HSEsol run on SrNbNO2 (P4mm) finished: calculated band gap = 2.92 eV; vs experimental value: SrNbNO2 (alloy, I4/mcm): band gap 1.9 eV (optical absorption edge)
r²SCAN+D4 run on ordered Mg0.75Zn0.25Se (Amm2, #38), biaxial ε∥ = +1%, (010) plane finished: mean clamped-ion dielectric constant = 4.516, n_avg (long-wavelength limit, mean over directions) = 2.125